First-principles data

## KCuSe [P-6m2]
r2SCAN results
average volume per atom: 24.1 Å³/atom
expt.: KCuSe (P63/mmc): volume = 24.06 Å³/atom (diffraction)

## MnThO3 [No. 62]
r2SCAN+U results
largest altermagnetic band splitting: 0.05 eV
mean altermagnetic band splitting: 0.008 eV
energy by which the lowest altermagnetic ordering is favored over its best non-AM competitor: 7.0 meV per magnetic atom

## Co2RhSn [F-43m]
r2SCAN results
largest local moment: 1.91 μ_B
saturation magnetic polarisation J_s: 0.73 T
absolute DOS spin polarization at E_F: 49 %
ferromagnetic stabilization energy relative to the lowest competing magnetic order: 72 meV per magnetic atom

## TlCo2Te2 [No. 139]
PBEsol results
theoretical density: 8.84 g/cm3
Fermi-level density of states: 0.87 per eV per atom